Calculated properties

[DFT (PBEsol)] Pb2ZrTiO6 in Amm2: directionally averaged hole effective mass (harmonic mean) = 0.538 m_0
[CHGNet 0.3.0 (machine-learned potential)] GeSSe, sheet (remark: without LO-TO splitting): maximum zone-center phonon frequency (no LO-TO splitting) = 318 1/cm
[DFT (PBEsol)] perovskite LaScO3, +4.5% [100] uniaxial strain: calculated minimum direct band gap = 3.773 eV [experiment: unstrained LaScO3 (Pnma): band gap 6.0 eV (onset of optical conductivity)]
[DFT (PBE)] cubic PbTiO3, Pmmm prior to relaxation (remark: doubtful: it includes the strain energy of another functional's geometry): formation energy per atom = -2.26 eV/atom [experiment: PbTiO3 (P4mm): formation enthalpy -1194 kJ/mol (298 K, Kubaschewski's thermochemical tables)]